Computed values

Task: estimate the rVV10 result for Ti<sub>4</sub>S<sub>2</sub>Se<sub>3</sub>Te<sub>3</sub> (P3m1).
Answer: formation energy -0.89 eV/atom

Task: estimate the PBEsol result for Sr<sub>3</sub>HfTi<sub>2</sub>O<sub>9</sub> (P4/mmm).
Answer: formation energy -3.33 eV/atom

Q: What does PBEsol give for L12 yttrium trialuminide?
A: The formation energy is -0.45 eV/atom.
In experiments on YAl3 (P63/mmc), the formation enthalpy is -186 kJ/mol, or -0.481 eV per atom (give or take 0.019, at 298 K, by high-temperature Calvet calorimetry).

Task: estimate the r2SCAN result for Hg4Sb (R-3m) (remark: doubtful: it includes the strain energy of another functional's geometry).
Answer: formation energy 0.15 eV/atom

Task: estimate the LDA result for In<sub>3</sub>AlGaN<sub>2</sub>Sb<sub>3</sub> (Cm) (remark: doubtful: it includes the strain energy of another functional's geometry).
Answer: formation energy -0.13 eV/atom

Task: estimate the vdW-DF-cx result for SrCaTa2O6 (P4/mmm).
Answer: formation energy -3.10 eV/atom

Task: estimate the r2SCAN result for SiSn (P63mc) (remark: doubtful: it includes the strain energy of another functional's geometry).
Answer: formation energy 0.17 eV/atom

Q: What does PBE give for Ag<sub>2</sub>PbAsI (P3m1)?
A: The formation energy is -0.13 eV/atom.

Q: What does SevenNet-l3i5 (machine-learned potential) give for Sr<sub>2</sub>HfSnO<sub>6</sub> (P4/m)?
A: The formation energy is -2.81 eV/atom.

Task: estimate the MACE-MPA-0 (machine-learned potential) result for silver indium telluride (AgInTe<sub>2</sub>) (R3m).
Answer: formation energy -0.27 eV/atom
Measurements on AgInTe2 (I-42d) find a formation enthalpy of -115.1 kJ/mol (powder, 298 K, solid-state EMF at 420-489 K).

Task: estimate the PBE result for GaAl6P7 (R3m).
Answer: formation energy -0.60 eV/atom

Task: estimate the PBE+U result for KMnGeO4 (P21).
Answer: formation energy -2.02 eV/atom

Q: What does SCAN give for W<sub>2</sub>MoSi<sub>6</sub> (I4/mmm) (remark: doubtful: it includes the strain energy of another functional's geometry)?
A: The formation energy is -0.34 eV/atom.

Q: What does r2SCAN give for B<sub>3</sub>AlN<sub>2</sub>P<sub>2</sub> (P3m1) (remark: doubtful: it includes the strain energy of another functional's geometry)?
A: The formation energy is -0.51 eV/atom.

Task: estimate the BLYP result for Zr<sub>3</sub>Si<sub>3</sub>N<sub>8</sub> (R-3m).
Answer: formation energy -0.88 eV/atom

Q: What does r2SCAN give for CdCu<sub>3</sub>O<sub>4</sub> (Pm) (remark: doubtful: it includes the strain energy of another functional's geometry)?
A: The formation energy is -0.65 eV/atom.

Q: What does MACE-MPA-0 (machine-learned potential) give for Hf4Ni7Ge6 (Im-3m)?
A: The formation energy is -0.61 eV/atom.

Task: estimate the PET-OMAD-S (machine-learned potential) result for Al6P2As3Sb (Cm).
Answer: formation energy -0.40 eV/atom

Task: estimate the PBEsol result for CrFeGe (P-62m).
Answer: formation energy 0.01 eV/atom

Task: estimate the PBEsol result for TaMoIr3Co3 (Amm2).
Answer: formation energy -0.33 eV/atom

Q: What does PBE give for SnCuPF (P4/mmm)?
A: The formation energy is -0.67 eV/atom.

Task: estimate the PBE result for Sr<sub>2</sub>FeTeO<sub>6</sub> (Fm-3m) (remark: doubtful: it includes the strain energy of another functional's geometry).
Answer: formation energy -1.79 eV/atom

Q: What does PET-OMat-S (machine-learned potential) give for TbNiSb (F-43m)?
A: The formation energy is -0.90 eV/atom.

Task: estimate the PBEsol result for La<sub>2</sub>FeAlO<sub>6</sub> (Fm-3m).
Answer: formation energy -2.89 eV/atom